* cubic SrTiO3 in Pm-3m: hybrid DFT (HSE06) bulk elastic modulus 194 GPa [measured: bulk modulus = 179 GPa]
* orthophosphoric acid in P2$_1$/c: DFT (r2SCAN) calculated E$_g$ (direct) 6.69 eV
* crocoite (lead(II) chromate): PBE0 calculated bandgap 3.82 eV [measured: band gap = 2.3 eV]
* trirutile cobalt(II) antimonate: HSEsol V/N 11.0 Å³ per atom [measured: volume = 11.14 Å³/atom (diffraction)]
* alpha-tin(II) sulfide: DFT (LDA) formation energy from the elements -0.50 eV atom⁻¹ [measured: formation enthalpy = -100 kJ/mol]
* Be$_3$Mn$_4$Si$_3$O$_{12}$S in P$\bar{4}$3n: revPBE a-axis length 8.375 Å [measured: a = 8.291 Å (helvite)]
* beta-gallia: optB88-vdW V/N 10.8 Å³ per atom [measured: volume = 10.44 Å³/atom (273 K, diffraction)]
* LiGdF4 in I41/a: PBE+D3 formation energy from the elements -3.75 eV atom⁻¹
* La4InSbS9 in P41212: hybrid DFT (HSE06) formation energy from the elements -1.80 eV atom⁻¹
* B20 PdGa: revPBE formation energy from the elements -0.63 eV atom⁻¹ [measured: formation enthalpy = -143 kJ/mol (give or take 0.024, by high-temperature direct synthesis calorimetry)]
* chalcostibite copper antimony disulphide: PBE0 calculated E$_g$ (direct) 2.33 eV [measured: smallest direct gap = 1.6 eV (300 K, optical absorption)]
* cubic calcium zirconium oxide in Pm$\bar{3}$m: SCAN a-axis length 4.109 Å [measured: a = 4.02 Å (diffraction)]
* Sc5Ga3 in P63/mcm: HSE06+D3 formation energy from the elements -0.62 eV atom⁻¹ [measured: formation enthalpy = -0.6156 eV/atom (powder, 298 K, direct synthesis calorimetry)]
* HoVO4 in I41/amd: PBE0 modulus of elasticity in shear (isotropic) 56.2 GPa, orientation-averaged Young's modulus 149 GPa, isotropic transverse contraction ratio 0.327, elastic constant C$_{11}$ 258 GPa, elastic constant C$_{12}$ 49.4 GPa, elastic constant C$_{13}$ 91.0 GPa [measured: C11 = 246.4 GPa]
* pyrochlore yttrium dititanate in Fd$\bar{3}$m: DFT (r2SCAN) (remark: the highest of several) LO(Γ) frequency 732 cm-1
* MgNi3C in Pm-3m: DFT (r2SCAN) atomisation energy per atom 4.77 eV atom⁻¹
* chalcopyrite AgFeSe$_2$ in I$\bar{4}$2d: RPBE formation energy from the elements -0.18 eV atom⁻¹
* orthorhombic palladium diselenide: B3LYP (remark: it relaxed far from the starting structure) highest zone-centre mode frequency (LO/TO splitting included) 269 cm-1
* layered perovskite neodymium dititanate: BLYP static ε$_r$ 41.1 [measured: static permittivity = 36 (ceramic, microwave)]
* Ba2YCu4O8 in Cmmm: revPBE spin moment per Cu atom 0.00 Bohr magnetons
* strontium zirconium oxide in Pnma, based on the r2SCAN crystal structure: HLE17 calculated E$_g$ (direct) 4.12 eV
* dilead trioxide in P2$_1$/c: hybrid DFT (HSE06) calculated E$_g$ (direct) 2.30 eV
* millerite (NiS) in R3m: rVV10 a-axis length 9.660 Å, c-axis length 3.187 Å [measured: a = 9.616, c = 3.152 Å (millerite)]
* KZn4(BO3)3 in P2/c: RPBE formation energy from the elements -1.84 eV atom⁻¹